DFT results

Formula; Symmetry; System; Theory; Remark; Result; expt.
L12 PtPd3; Pm-3m; -3% biaxial strain in the (001) plane, other dimensions held; MS-B86bl; -; "near-Fermi-level density of states (DOS, window half-width ≈ 0.2 eV) 1.625 states/eV per atom; strain energy per atom 41.90 meV/atom; average in-plane stress (tensile positive) -16.70 GPa"; -
orthorhombic MgSiO3 perovskite; -; -; SOGGA; -; "average high-frequency dielectric constant 3.388; direction-averaged n(0) 1.841"; "refractive index 1.724 (orthorhombic perovskite, single crystal, at 589 nm, middle principal value); MgSiO3 (Pbca): electronic permittivity 2.66 (along c, 60 K, polarised infrared reflectance)"
YZrInGa; P4mm; -; r2SCAN; -; "density ρ 6.853 g cm⁻³; average nearest-neighbor distance 3.034 Å; a-axis length 3.221 Å; c lattice constant 8.518 Å; ⟨d⟩ from the Y site to its 12 NNs 3.198 Å"; -
Fe2IrZn; P4/mmm; -; r2SCAN; -; average volume per atom 13 Å3/atom; -
hexagonal InGaO3; -; -; CHGNet 0.3.0 (machine-learned potential); -; average volume per atom 12 Å3/atom; volume 11.42 Å³/atom (diffraction)
CaPb2SnTe4; P4/mmm; -; PBEsol; -; average volume per atom 33 Å3/atom; -
Ta4Cr3; P6/mmm; -; SCAN+rVV10; -; near-Fermi-level density of states (DOS, window half-width ≈ 0.2 eV) 0.723 states/eV per atom; -
TaVO5; P-1; -; PBEsol; -; min. optical phonon freq. at Γ (imag. as negative) 72.59 cm⁻¹; -
SrAgTeCl; P4/nmm; -; r2SCAN; -; ΔHf -1.6 eV/atom; -
Ti3RuCu4; P4/mmm; -; r2SCAN; -; net magnetization 0.0 μB/atom; -
Sn7Ge; Cm; at 2 GPa; PET-OMat-S (machine-learned potential); without LO-TO splitting; ω_max(Γ) 211 cm⁻¹; -
BaLu2Se4; Fd-3m; -; r²SCAN+D3(BJ)-ATM; -; total (electronic + ionic) dielectric constant 13; -
Ru5Ni; P-6m2; -; HSE06; -; near-Fermi-level density of states (DOS, window half-width ≈ 0.2 eV) 0.691 states/eV per atom; -
MoAl2Cu; P4/mmm; -; WC; doubtful; average Fermi velocity 5.218 10⁵ m/s; -
In3B2As5; Imm2; -; MS0; -; ΔHf 0.0 eV/atom; -
Al5P4Sb; R3m; -; HISS; -; computed VBM–CBM gap 0.8 eV; -